Computed values

[DFT (LDA)] w-AlN: calculated direct band gap = 4.138 eV; vs expt.: band gap = 6.1 eV (wurtzite, single crystal, 1.7 K, optical reflectance plus estimated exciton binding energy)
[DFT (r2SCAN)] B2 AlRu: bulk resistivity at room temperature = 7 μΩ·cm; vs expt.: resistivity = 14.3 μΩ cm (polycrystal, 300 K, van der Pauw)
[DFT-PBE] Hf₂CP in P-3m1: volume = 15 Å3/atom
[DFT-PBEsol] rock-salt SrS in Fm-3m, at p = 1 GPa: Poisson's ratio (Voigt–Reuss–Hill average) = 0.242, polycrystalline longitudinal sound velocity = 5.273 km s⁻¹, transverse elastic wave velocity in the polycrystal = 3.076 km s⁻¹, Debye temperature ΘD from the average sound velocity = 342.0 K